{"formula": "Pt₃PdTe₄", "sg": "C2/m, No. 12", "xc": "PET-MAD-S 1.6 (machine-learned potential)", "remark": "without LO-TO splitting", "maximum zone-center phonon frequency (no LO-TO splitting) [cm^-1]": 159}
{"formula": "Rh₄Ti₃HfAs₄", "sg": "P4̄3m, No. 215", "xc": "PET-OMAD-S (machine-learned potential)", "B0 [GPa]": 158}
{"formula": "beta-BeO", "case": "uniaxially strained by +1% along [001]", "measured": "unstrained BeO (P42/mnm): volume 6.97 Å³/atom (diffraction)", "xc": "PET-MAD-S 1.6 (machine-learned potential)", "cell volume per atom [Å3/atom]": 7.1}
{"formula": "Ni₄Fe₃Ge", "sg": "P4/mmm, No. 123", "case": "at a pressure of 8 GPa", "xc": "DFT-PBEsol", "calculated band-gap energy [eV]": 0.00}
{"formula": "KTlSr2Br6", "sg": "R3", "xc": "DFT (LDA)", "ΔEf [eV per atom]": -2.03}
{"formula": "Cu₅Co", "sg": "Cmmm, No. 65", "xc": "WC", "DOS within ~0.2 eV of EF [states/eV per atom]": 0.844, "spin polarization near EF [%]": -64.04, "largest local magnetic moment (spin contribution) [μ_B]": 1.337}
{"formula": "AuZr₃", "sg": "P4/mmm, No. 123", "xc": "DFT (r2SCAN)", "remark": "without LO-TO splitting", "maximum zone-center phonon frequency (no LO-TO splitting) [cm^-1]": 196}
{"formula": "Cd₂Pb₄S₃Se₃", "sg": "C2/m, No. 12", "xc": "LAK", "calculated lowest direct band-gap energy E_dir [eV]": 1.215}
{"formula": "Ra4S3O", "sg": "C2/m", "xc": "DFT (r2SCAN)", "cell volume per atom [Å3/atom]": 32.1}
{"formula": "Pt8PdAu3", "sg": "C2/m", "xc": "DFT-PBEsol", "polycrystalline longitudinal sound velocity [km/s]": 3.986, "polycrystalline transverse sound velocity [km/s]": 1.668, "ΘD (elastic) [K]": 225.4}
{"formula": "Pb₂ScNaO₆", "sg": "R3, No. 146", "xc": "DFT (LDA)", "cell volume per atom [Å3/atom]": 12.6}
{"formula": "Ru₃W₅", "sg": "Pm, No. 6", "case": "at the lattice parameters of W₅Mo₃", "xc": "HSEsol", "calculated band-gap energy [eV]": 0.00}